When the Sb_Mn defect in Li2MnSnSe4 [No. 82] (1/4 substitution) is calculated with HSE, the theoretical largest spacing between adjacent energy levels near the Fermi level is 1.114 eV, the theoretical electronic gap between occupied and empty levels is 0.000 eV and the highest spin moment of any atom is 4.475 Bohr magnetons. Experimentally, undoped Li2MnSnSe4 (orthorhombic) has a band gap of 2.03 eV.

When the V_O (q = 0) defect in tellurium trioxide [No. 182] (48-atom supercell) is calculated with HSE, the theoretical largest spacing between adjacent energy levels near the Fermi level is 1.129 eV and the theoretical electronic gap between occupied and empty levels is 1.129 eV. Experimentally, undoped TeO3 (R-3c) has a band gap of 3.1 eV (reanalysis of a published diffuse reflectance spectrum).